Simulation summary

Within DFT-HSE06, orthorhombic Li3TaO4 (lithium orthotantalate) (space group Pmn21, orthorhombic) is found to have a calculated bandgap energy of 6.91 eV. Experiment gives Li3TaO4 (alloy, Fm-3m) a band gap of 4.65 eV.

Within r2SCAN+D3(BJ), triclinic C22H18O2 (space group P-1, triclinic) (P = 2 GPa) (remark: doubtful) is found to have a harmonic average of the effective mass of holes over crystal directions of 3.343 m0.